Calculated properties

evGW@r2SCAN predicts that SnSi5 (I-4m2, #119) (-1.5% axial strain in the [001] direction) has a computed bandgap of 0.84 eV.

HISS predicts that Ag8Al (I4/mmm) (+3% biaxial strain in the (110) plane) has a computed bandgap of 0.00 eV.

HSE predicts that KClF (I4/mmm, #139) has a computed bandgap of 4.54 eV.

M06-HF gives Cs2NaInBr3Cl3 (Fmm2, #42) a computed bandgap of 9.15 eV.

r²SCAN predicts that Ti2VZn (P4/mmm, #123) has a computed bandgap of 0.00 eV.

HSE gives BaCaCdSb2 (Cmc2_1, #36) a computed bandgap of 0.81 eV.

LDA predicts that Sb4O2S2TeSe (Cm, #8) (+1% axial strain in the [010] direction) has a computed bandgap of 0.65 eV.

optB88-vdW gives SbNS2F6 (C2/m, #12) (at a pressure of 1 GPa) a computed bandgap of 2.45 eV.

rMS-RPBEl gives Cu2Zn3 (P-3m1) a computed bandgap of 0.00 eV.

HSE gives In2Ga3N5 (I-4m2) a computed bandgap of 1.65 eV. Experiment gives In2Ga3N5 (alloy, P63mc) a band gap of 2.05 eV (film, optical transmission).

HSE predicts that TaV2SiC4 (P3m1) (-2% biaxial strain in the (10-10) plane) has a computed bandgap of 0.00 eV.

HSE gives LaNi3Si (P4mm, #99) a computed bandgap of 0.00 eV.